{"formula": "Ge₉PbSn₂", "sg": "P3m1, trigonal", "xc": "r2SCAN meta-GGA", "average volume per atom [Å3/atom]": 26.3}
{"formula": "PbHgS2", "sg": "Pmn21", "case": "at 1 GPa", "xc": "r2SCAN meta-GGA", "average volume per atom [Å3/atom]": 26.7}
{"formula": "MnMgC2O6", "sg": "R-3", "xc": "HISS", "average volume per atom [Å3/atom]": 9.7}
{"formula": "AsCaNaO₄", "sg": "I-4, tetragonal", "xc": "r2SCAN meta-GGA", "average volume per atom [Å3/atom]": 17.3, "observed": "AsCaNaO4 (Pnma): volume = 14.32 Å³/atom (173 K, diffraction)"}
{"formula": "Zr2N2Te", "sg": "P63/mmc", "case": "at 5 GPa", "xc": "r2SCAN meta-GGA", "average volume per atom [Å3/atom]": 16.2}
{"formula": "As₄Ni₃PdZn₄", "sg": "P-43m, cubic", "xc": "DFT (PBEsol)", "average volume per atom [Å3/atom]": 15.2}
{"formula": "Au₂InSb", "sg": "Pm, monoclinic", "case": "+0.75% uniaxial strain along [010]", "xc": "HSE06 hybrid DFT", "remark": "doubtful: it relaxed to a cell whose proportions differ from the given one's by over 8%", "average volume per atom [Å3/atom]": 22.0}
{"formula": "WO2", "sg": "Fm-3m", "case": "at 10 GPa", "xc": "PET-MAD-S 1.6 (machine-learned potential)", "average volume per atom [Å3/atom]": 9.3, "observed": "WO2 (P21/c) at ambient pressure: volume = 11.09 Å³/atom (diffraction)"}
{"formula": "As₄MgPb₂Zn", "sg": "I-4, tetragonal", "case": "+2.4% uniaxial strain along [100]", "xc": "PET-OMat-S (machine-learned potential)", "average volume per atom [Å3/atom]": 29.1}
{"formula": "Bi₃O₄Se₂Y", "sg": "Amm2, orthorhombic", "case": "-1% biaxial strain in the (001) plane", "xc": "DFT (PBEsol)", "average volume per atom [Å3/atom]": 17.7}
{"formula": "AlCu₂Ti₃", "sg": "P4/mmm, tetragonal", "xc": "DFT-LDA", "average volume per atom [Å3/atom]": 13.9}
{"formula": "Mn₃Si₂W₃", "sg": "R32, rhombohedral", "xc": "MS-PBEl", "average volume per atom [Å3/atom]": 12.8}
{"formula": "BaBrIO₄", "sg": "Aea2, orthorhombic", "xc": "vdW-DF-C09", "remark": "doubtful: it relaxed to a cell whose proportions differ from the given one's by over 8%", "average volume per atom [Å3/atom]": 19.0}
{"formula": "Ir₄Ni", "sg": "R-3m, rhombohedral", "case": "-2% biaxial strain in the (0001) plane", "xc": "r2SCAN+rVV10", "average volume per atom [Å3/atom]": 13.1}
{"formula": "Al₂As₂GaP", "sg": "I-4m2, tetragonal", "xc": "DFT (PBEsol)", "average volume per atom [Å3/atom]": 22.0}
{"formula": "GeLi₂STe₂", "sg": "P3m1, trigonal", "xc": "PET-OMat-S (machine-learned potential)", "average volume per atom [Å3/atom]": 22.1}
{"formula": "SiSe₂ (silicon(IV) selenide)", "sg": "P2₁/c, monoclinic", "xc": "MACE-MPA-0+D3(BJ) (machine-learned potential)", "average volume per atom [Å3/atom]": 26.7, "observed": "SiSe2 (Ibam): volume = 28.25 Å³/atom (diffraction)"}
{"formula": "Hf4Ir4BiSb3", "sg": "P-43m", "xc": "MACE-MPA-0 (machine-learned potential)", "average volume per atom [Å3/atom]": 21.4}
{"formula": "In5AlGa2N8", "sg": "Cm", "xc": "PET-OMAD-S (machine-learned potential)", "average volume per atom [Å3/atom]": 13.7}
{"formula": "AcLaNa₂Se₄", "sg": "P2/m, monoclinic", "xc": "SevenNet-0 (machine-learned potential)", "average volume per atom [Å3/atom]": 30.1}
{"formula": "chalcopyrite AgGaSe2", "sg": "I-42d", "xc": "PET-OMAD-S+D3(BJ) (machine-learned potential)", "average volume per atom [Å3/atom]": 23.5, "observed": "volume = 24.26 Å³/atom (diffraction)"}
{"formula": "SbSnTi₂Zr₂", "sg": "I4mm, tetragonal", "xc": "r2SCAN+SOC", "average volume per atom [Å3/atom]": 20.7}
{"formula": "ordered Hg₀.₂₅Cd₀.₇₅O", "sg": "Pmmm, orthorhombic", "case": "+1.5% uniaxial strain along [010]", "xc": "r2SCAN+D3(BJ)+SOC", "average volume per atom [Å3/atom]": 13.3}
{"formula": "D03 Mg₃Y", "xc": "DFT (PBEsol)", "average volume per atom [Å3/atom]": 23.9}